DFT results

formula, space group, case, functional, remark, result, measured
monoclinic GeSi7C8, Cm, -, PBEsol, -, calculated lowest direct bandgap 2.164 eV, -
cubic double perovskite ScPb2TaO6, -, -, LDA, -, atomic volume 13.0 Å³/atom, -
CsCl-type CsAu, Pm-3m, at 2 GPa, PBEsol, -, me* 0.18 m₀, -
tetragonal ScInN2, P4/mmm, -, PBE, doubtful, harmonic average of the effective mass of holes over crystal directions 0.545 m₀, -
cubic NaI, Fm-3m, +2.4% biaxial strain in the (001) plane, GW (G₀W₀@LDA), -, calculated lowest direct bandgap 5.562 eV, unstrained NaI (Fm-3m): band gap 5.8 eV
BeCo, Pm-3m, -, PBE, -, "crystallographic density Dx 6.482 g/cm3; avg. NN distance rNN 2.244 Å; cell length a 2.592 Å; ⟨dNN⟩ (Be site, 8-fold coordination) 2.244 Å", "density 6.307 g/cm³ (X-ray density), a = 2.611 Å (CsCl type (B2))"
tetragonal RbCuAlN2, P-4m2, -0.5% biaxial strain in the (001) plane, PBE, -, atomic volume 17.1 Å³/atom, -
Se, P3121, -, revPBE+D3(BJ), without LO-TO splitting, maximum zone-center phonon frequency (no LO-TO splitting) 204 cm⁻¹, highest zone-centre phonon 237 cm⁻¹ (Raman-active A1 mode)
orthorhombic SnGeO4, Cmmm, "+1.5% uniaxial strain along [100], other dimensions held", AM05, -, min. optical phonon freq. at Γ (imag. as negative) 72.08 cm⁻¹, -
trigonal GaAlAsSb, P3m1, -0.8% biaxial strain in the (0001) plane, LDA, -, energy relative to the unstrained structure 1.531 meV atom⁻¹; avg. in-plane stress (+ = tension) -1.241 GPa, -
orthorhombic SnGe3O8, Immm, +1.6% uniaxial strain along [010], HSE06@PBE, -, calculated lowest direct bandgap 2.908 eV, -
orthorhombic MgCuF4, Cmmm, -, PBE, -, formation energy per atom -2.49 eV atom⁻¹, -